Simulation summary

We ran DFT-r2SCAN on CrPt12 (space group Im-3) (remark: not the ground state; doubtful) and found that its mean atomic volume is 15.6 Å^3/atom.
When unstrained NbTe4 (P4/mcc) is measured, the volume is 27.67 Å³/atom (diffraction). We ran DFT-PBEsol on NbTe4 (space group P4/mcc) (+2.25% uniaxial strain along [001]) and found that its mean atomic volume is 28.7 Å^3/atom.
When Al6Se3S2 (space group R-3m) is calculated with PET-OMat-S (machine-learned potential), the mean atomic volume is 21.2 Å^3/atom.
We ran DFT-r2SCAN on Y3TiCo8 (space group R3m) (remark: doubtful) and found that its mean atomic volume is 14.7 Å^3/atom.
When BaSr3Cd4Bi4S2 (space group Amm2) is calculated with PET-OMAD-S (machine-learned potential), the mean atomic volume is 31.0 Å^3/atom.
We ran DFT-HSE06 on Pt3RuNi4 (space group Pmm2) (remark: doubtful) and found that its mean atomic volume is 13.3 Å^3/atom.
When HfRu3C (space group Pm-3m) is calculated with DFT-r2SCAN, the mean atomic volume is 13.4 Å^3/atom.
When VAu3 (space group Pm-3m) is calculated with DFT-r2SCAN, the mean atomic volume is 17.1 Å^3/atom.
We ran r²SCAN-L on In3P2Sb (space group I4/mmm) (at 3 GPa) and found that its mean atomic volume is 22.7 Å^3/atom.
When TaWMo2Co12 (space group P-6m2) (+1% biaxial strain in the (0001) plane) is calculated with EAM (force field), the mean atomic volume is 12.3 Å^3/atom.
When CdHg3STe3 (space group Amm2) is calculated with PET-OMat-S (machine-learned potential), the mean atomic volume is 34.2 Å^3/atom.
We ran PET-OMAD-S+D3(BJ) (machine-learned potential) on SiBiSe3 (space group R-3) and found that its mean atomic volume is 24.8 Å^3/atom.
In experiments on SiO2 (P41212), the volume is 14.35 Å³/atom (diffraction). We ran DFT-r2SCAN on low cristobalite (SiO2) and found that its mean atomic volume is 14.4 Å^3/atom.
When TiPt2Al (space group Fm-3m) is calculated with PET-OMAD-S (machine-learned potential), the mean atomic volume is 14.9 Å^3/atom.
When C10H10Cl4N2Pt (C2/m) at ambient pressure is measured, the volume is 11.74 Å³/atom (173 K, diffraction). When C10H10Cl4N2Pt (space group C2/m) (at 6 GPa) is calculated with HSE06+D3(BJ), the mean atomic volume is 9.5 Å^3/atom.
When Ag5Sn2 (space group P-1) is calculated with PET-MAD-S 1.6 (machine-learned potential), the mean atomic volume is 19.5 Å^3/atom.
When GaIn2AlN4 (space group I4/mmm) is calculated with MACE-MPA-0 (machine-learned potential), the mean atomic volume is 11.3 Å^3/atom.
When Mo3Au5 (space group Cmmm) is calculated with PET-OMat-S (machine-learned potential), the mean atomic volume is 17.1 Å^3/atom.
We ran SevenNet-0 (machine-learned potential) on NiPdSn8 (space group C222) and found that its mean atomic volume is 24.0 Å^3/atom.
When Pt2Cu3Ga2 (space group R3m) is calculated with DFT-r2SCAN, the mean atomic volume is 13.8 Å^3/atom.
We ran PET-OMat-S (machine-learned potential) on TiMoPtSi3 (space group Amm2) and found that its mean atomic volume is 14.7 Å^3/atom.
When Ga4AlInN6 (space group Cmmm) (-0.8% uniaxial strain along [001]) is calculated with DFT-PBEsol, the mean atomic volume is 9.8 Å^3/atom.
When NiRhAl4 (space group P3m1) is calculated with MS-B86bl, the mean atomic volume is 14.3 Å^3/atom.
We ran DFT-PBEsol on Sr2CoB2O6 (space group C2/m) (-1.5% biaxial strain in the (001) plane) and found that its mean atomic volume is 11.0 Å^3/atom.